{"formula": "CsKHCl", "sg": "P4mm", "xc": "r2SCAN", "calculated band gap E_g [eV]": 3.4}
{"formula": "SrZrPd₄Al₄", "sg": "P4mm, tetragonal", "xc": "PBE", "calculated band gap E_g [eV]": 0.0}
{"formula": "SnMoS2Se2", "sg": "P3m1", "case": "+1.6% biaxial strain in the (0001) plane", "xc": "r²SCAN+rVV10", "calculated band gap E_g [eV]": 0.0}
{"formula": "ZnGeO₂", "sg": "Cmc2₁, orthorhombic", "xc": "HSE06@PBE", "calculated band gap E_g [eV]": 2.5}
{"formula": "TaWTe4", "sg": "P-6m2", "xc": "PBE", "calculated band gap E_g [eV]": 0.0}
{"formula": "ordered Mg₀.₅Zn₀.₅O", "sg": "Cmmm, orthorhombic", "case": "+1.6% biaxial strain in the (001) plane", "experiment": "Mg0.5Zn0.5O (alloy, P63mc): band gap = 4.5 eV (film)", "xc": "HSE06@PBE", "calculated band gap E_g [eV]": 3.6}
{"formula": "TiMo₂WTe₈", "sg": "Pmm2, orthorhombic", "case": "-1.5% biaxial strain in the (010) plane", "xc": "PBE", "calculated band gap E_g [eV]": 0.0}
{"formula": "ordered In₀.₅Ga₀.₅P", "sg": "P3m1, trigonal", "experiment": "In0.5Ga0.5P (alloy, F-43m): band gap = 1.85 eV (direct)", "xc": "PBE+D3(BJ)", "calculated band gap E_g [eV]": 0.7}
{"formula": "Ti2SiGe", "sg": "Pmmm", "case": "at 20 GPa", "xc": "r2SCAN", "calculated band gap E_g [eV]": 0.0}
{"formula": "Mg2ZrTiS6", "sg": "R3", "case": "-3% uniaxial strain along [11-20]", "xc": "PBE", "calculated band gap E_g [eV]": 0.9}
{"formula": "ordered Cd₀.₅Hg₀.₅Se", "sg": "P4̄m2, tetragonal", "case": "+1% biaxial strain in the (001) plane", "xc": "WC", "calculated band gap E_g [eV]": 0.0}
{"formula": "ordered Hg₀.₅Zn₀.₅S", "sg": "P3m1, trigonal", "xc": "PBE+D3(BJ)", "calculated band gap E_g [eV]": 0.4}
{"formula": "ordered Ba₀.₅Ca₀.₅HfO₃", "sg": "I4̄2m, tetragonal", "case": "at 1.5 GPa", "xc": "HSE06@PBE", "calculated band gap E_g [eV]": 6.0}
{"formula": "B1 barium telluride", "xc": "HSE06@PBE", "calculated band gap E_g [eV]": 2.2}
{"formula": "ordered W₀.₅Mo₀.₅Te₂", "sg": "Pmma, orthorhombic", "case": "+1% uniaxial strain along [001]", "xc": "PBE0@PBE", "calculated band gap E_g [eV]": 1.8}
{"formula": "Ga₃Al₃P₂As₄", "sg": "P3m1, trigonal", "xc": "PBEsol", "calculated band gap E_g [eV]": 1.0}